formula & symmetry & method & remark & result & measured \\
\hline
BaSrMgWO6 & P4/nmm & DFT-HSE06 & - & calculated lowest direct bandgap 4.40 eV; calculated band gap with SOC 4.39 eV; theoretical density 6.85 g/cm3; energy above the convex hull of competing phases 5 meV per atom & - \\
Sc$_2$Zr$_5$O$_{13}$ & #146 & DFT-HSE06 & - & calculated lowest direct bandgap 5.58 eV & - \\
CuRhSnS4 & Imma & DFT-HSE06 & - & calculated lowest direct bandgap 1.72 eV; theoretical density 5.25 g/cm3; energy above the convex hull of competing phases -79 meV per atom & - \\
ErCuS$_2$ & #62 & DFT-HSE06 & 4f levels left out & calculated lowest direct bandgap 2.72 eV; calculated band gap with SOC 2.61 eV & - \\
BaIn$_2$Te$_4$ & #66 & DFT-HSE06 & - & calculated lowest direct bandgap 1.83 eV; calculated band gap with SOC 1.39 eV & - \\
PbHfO$_3$ & #87 & DFT-HSE06 & - & calculated lowest direct bandgap 3.48 eV; calculated band gap with SOC 3.33 eV; theoretical density 8.30 g/cm3; energy above the convex hull of competing phases 87 meV per atom & PbHfO3 (perovskite, Pbam): band gap 3.4 eV (optical measurement) \\
Sr$_3$Mg$_8$Sc(PO$_4$)$_8$ & #143 & PBE0 & - & calculated lowest direct bandgap 1.84 eV; theoretical density 2.97 g/cm3; energy above the convex hull of competing phases 50 meV per atom & - \\
MgZnSn$_2$As$_4$ & #82 & DFT-HSE06 & - & calculated lowest direct bandgap 0.98 eV & - \\
BaV$_2$O$_6$ & #21 & DFT-HSE06 & - & calculated lowest direct bandgap 4.40 eV; calculated band gap with SOC 4.34 eV & - \\
PrAsO$_3$ & #11 & DFT-HSE06 & 4f levels left out & calculated lowest direct bandgap 3.93 eV; calculated band gap with SOC 3.93 eV & - \\
CuNbO$_3$ & #12 & DFT-HSE06 & - & calculated lowest direct bandgap 2.26 eV & smallest direct gap 2.09 eV (powder, diffuse reflectance) \\
PbFCl-type CaBrF & - & DFT-HSE06 & - & calculated lowest direct bandgap 6.49 eV & - \\
MgSnO3 & R3c & DFT-HSE06 & - & calculated lowest direct bandgap 4.36 eV; theoretical density 5.73 g/cm3; energy above the convex hull of competing phases 13 meV per atom & - \\
Gd$_3$Cu$_3$Sb$_4$ & #220 & DFT-HSE06 & - & calculated lowest direct bandgap 0.52 eV & - \\
K4ReO4 & C2/m & DFT-r2SCAN & - & calculated lowest direct bandgap 0.56 eV & - \\
Gd3InO6 & Ia-3 & DFT-HSE06 & - & calculated lowest direct bandgap 3.71 eV; calculated band gap with SOC 3.62 eV & - \\
K$_3$CdB$_5$O$_{10}$ & #14 & DFT-HSE06 & - & calculated lowest direct bandgap 5.73 eV; calculated band gap with SOC 5.67 eV & - \\
Ba$_4$GeSiSe$_8$ & #26 & DFT-HSE06 & - & calculated lowest direct bandgap 2.44 eV & - \\
rhombohedral BiAlO3 & R3c & HSE06+D3 & - & calculated lowest direct bandgap 4.10 eV; calculated band gap with SOC 3.67 eV; theoretical density 8.82 g/cm3; energy above the convex hull of competing phases 16 meV per atom & density 8.201 g/cm³ (perovskite, from unit-cell volume) \\
SrCa$_2$O$_3$ & #164 & DFT-HSE06 & - & calculated lowest direct bandgap 5.31 eV & - \\
CuAlTe2 & I-42d & DFT-HSE06 & - & calculated lowest direct bandgap 2.21 eV; calculated band gap with SOC 1.99 eV & band gap 2.06 eV, band gap 2.06 eV (approximate) \\
nitratine (NaNO$_3$) & - & DFT-HSE06 & - & calculated lowest direct bandgap 5.45 eV & - \\
SrHf$_4$N$_6$ & #63 & r2SCANh & - & calculated lowest direct bandgap 1.46 eV; calculated band gap with SOC 1.45 eV; theoretical density 10.26 g/cm3; energy above the convex hull of competing phases -42 meV per atom & - \\
Tl2Sn2S5 & C2/c & DFT-HSE06 & - & calculated lowest direct bandgap 2.19 eV; calculated band gap with SOC 2.10 eV & band gap 1.17 eV \\
Ca$_2$Sn$_2$As$_3$P & #5 & DFT-HSE06 & - & calculated lowest direct bandgap 1.45 eV & - \\
ordered Cd$_{0.25}$Zn$_{0.75}$S & #215 & DFT-HSE06 & - & calculated lowest direct bandgap 2.88 eV; theoretical density 4.27 g/cm3; energy above the convex hull of competing phases 16 meV per atom & Cd0.25Zn0.75S (alloy, P63mc): band gap 3.2 eV (film, optical absorption) \\
La2Zr3O9 & C2/m & DFT-HSE06 & - & calculated lowest direct bandgap 4.86 eV; calculated band gap with SOC 4.86 eV & - \\
SiSe & #62 & DFT-HSE06 & - & calculated lowest direct bandgap 0.74 eV & - \\
Si$_2$BP & #33 & DFT-r2SCAN & - & calculated lowest direct bandgap 0.71 eV & - \\
AuIn3O6 & P-1 & DFT-HSE06 & - & calculated lowest direct bandgap 2.94 eV; calculated band gap with SOC 2.57 eV & - \\
K$_2$NaInSb$_2$ & #64 & DFT-HSE06 & - & calculated lowest direct bandgap 1.19 eV; calculated band gap with SOC 1.02 eV; theoretical density 3.72 g/cm3; energy above the convex hull of competing phases -60 meV per atom & K2NaInSb2 (phase not stated): density 3.784 g/cm³ (calculated from X-ray cell) \\
ferroelectric LiNbO3 & R3c & DFT-HSE06 & - & calculated lowest direct bandgap 5.18 eV; calculated band gap with SOC 5.09 eV; theoretical density 4.66 g/cm3; energy above the convex hull of competing phases -27 meV per atom & smallest direct gap 4.12 eV (optical absorption), band gap 4.0 eV (approximate), density 4.7 g/cm³ (point group 3m, single crystal) \\